Computed values

formula & symmetry & case & experiment & functional & remark & result \\
\hline
tetragonal Sn$_3$Cu$_2$In$_2$ & I4/mmm, #139 & lattice parameters set to In$_2$Au$_2$Sn$_3$ values & - & hybrid DFT (HSE06) & - & electronic DOS in a window of about ±0.2 eV centered on the Fermi energy 0.408 states/eV per atom \\
tetragonal Pd$_2$EuSi$_2$ & P4/nmm, #129 & - & - & DFT (LDA) & - & electronic DOS in a window of about ±0.2 eV centered on the Fermi energy 1.382 states/eV per atom; degree of spin polarisation around E$_F$ 67.49 %; highest spin magnetic moment among all atomic sites 6.571 Bohr magnetons \\
cubic ZnKRbTe & F$\bar{4}$3m, #216 & - & - & PET-MAD-S 1.6 (machine-learned potential) & - & ΔH$_f$ -0.64 eV atom⁻¹ \\
tetragonal Co$_3$Rh$_2$ & I4/mmm, #139 & - & - & OFR2 & - & electronic DOS in a window of about ±0.2 eV centered on the Fermi energy 1.285 states/eV per atom; degree of spin polarisation around E$_F$ -25.44 %; highest spin magnetic moment among all atomic sites 1.748 Bohr magnetons \\
trigonal Mg$_4$S$_2$SeTe & P3m1, #156 & biaxial ε$_∥$ = -1%, (0001) plane & - & DFT (PBEsol) & - & E$_{strained}$ − E$_{unstrained}$ 1.191 meV/atom; ⟨σ$_∥$⟩ (tension positive) -0.738 GPa \\
rhombohedral TmCsS$_2$ & R$\bar{3}$m, #166 & biaxial ε$_∥$ = -1%, (0001) plane & - & DFT (PBEsol) & - & magnetization M 0.50 μB per atom \\
Pd2CoSn4 & C2/m & -1.5% biaxial strain in the (001) plane & - & DFT (r2SCAN) & - & mean atomic volume 19.8 Å³/atom \\
triclinic Pd$_2$IrGe$_4$ & P$\bar{1}$, #2 & uniaxially strained by +2% along [001] & - & DFT (r2SCAN) & - & unit cell dimension a 3.223 Å; lattice parameter b 6.478 Å; lattice parameter c 6.399 Å; theoretical density 9.883 g/cm^3; average nearest-neighbor distance ⟨d$_{NN}$⟩ 2.518 Å; shortest bond length from Ge to its first coordination sphere 2.498 Å \\
tetragonal Al$_3$Cr$_4$Hf & P4/mmm, #123 & - & - & DFT (PBEsol) & - & magnetization M 1.22 μB per atom \\
cubic SmLiS$_2$ & Fd$\bar{3}$m, #227 & - & - & MACE-MPA-0 (machine-learned potential) & - & G$_{VRH}$ 19.79 GPa; Hill-averaged Young's modulus 51.35 GPa; highest zone-center phonon frequency of the computed cell 273.2 cm⁻¹; total energy with respect to the R$\bar{3}$m-ordered phase 9.269 meV/atom; Poisson's ratio ν$_H$ in the Hill approximation 0.297; longitudinal acoustic velocity (polycrystalline average) 4.038 km s⁻¹ \\
cubic Rb$_2$SeCl$_6$ & Fm$\bar{3}$m, #225 & - & - & DFT (PBEsol) & - & compression modulus 14 GPa \\
monoclinic silicon diselenide & P2$_1$/c, #14 & - & SiSe2 (Ibam): volume 28.25 Å³/atom (diffraction) & DFT (PBEsol) & - & mean atomic volume 25.4 Å³/atom \\
rhombohedral CrCaF$_6$ & R$\bar{3}$, #148 & - & - & r2SCAN+rVV10 & - & magnetization M 0.25 μB per atom \\
orthorhombic Nb$_2$Se$_5$ & Pmmn, #59 & - & - & mBEEF & doubtful: it includes the strain energy of another functional's geometry & ΔH$_f$ -0.49 eV atom⁻¹ \\
cubic Cu$_3$SrGe$_4$O$_{12}$ & Im$\bar{3}$, #204 & - & - & MGGAC & - & highest spin magnetic moment among all atomic sites 0.711 Bohr magnetons \\
Ti4C3Sn & R-3m & - & - & PET-OMAD-S (machine-learned potential) & - & ΔH$_f$ -0.89 eV atom⁻¹ \\
orthorhombic Sb$_3$NbO$_7$ & C222$_1$, #20 & - & - & DFT (LDA) & - & electron effective mass m* 0.56 m₀ \\
cubic PtNi$_3$Rh$_4$Ge$_4$ & P$\bar{4}$3m, #215 & under 9 GPa & - & DFT (r2SCAN) & - & unit cell dimension a 5.536 Å; theoretical density 10.51 g/cm^3; average nearest-neighbor distance ⟨d$_{NN}$⟩ 2.382 Å; shortest bond length from Pt to its first coordination sphere 2.443 Å; distance from Pt to its farthest first-shell neighbor 2.443 Å; change in cell volume -4.208 % \\
tetragonal Sn$_2$InNi$_4$Sb & I4/mmm, #139 & - & - & DFT (r2SCAN) & - & electronic DOS in a window of about ±0.2 eV centered on the Fermi energy 0.619 states/eV per atom \\
tetragonal Li$_2$SrO$_2$ & I4$_1$/amd, #141 & - & - & evGW0@r2SCAN & - & computed E$_g$ 5.13 eV \\
hexagonal LiO & P63/mmc & - & - & DFT (PBEsol) & - & lowest ω$_{opt}$(Γ) (< 0 if imaginary) 134.4 cm⁻¹; mean electronic dielectric constant ε$_∞$ 3.209; zero-frequency electronic refractive index (directional average) 1.792; optical birefringence (extraordinary minus ordinary) 0.335 \\
rhombohedral CBrAs & R3m, #160 & - & - & rVV10 & - & c$_{44}$ 1.04 GPa \\
KNaSr2Cl6 & R3 & +1.5% uniaxial strain along [11-20] & - & PET-OMat-S+D3(BJ) (machine-learned potential) & - & E$_{strained}$ − E$_{unstrained}$ 0.424 meV/atom; σ$_{uniaxial}$ (tensile > 0) 0.308 GPa \\
La2Ag3Pd & Pmm2 & - & - & vdW-DF-cx & - & electronic DOS in a window of about ±0.2 eV centered on the Fermi energy 0.740 states/eV per atom \\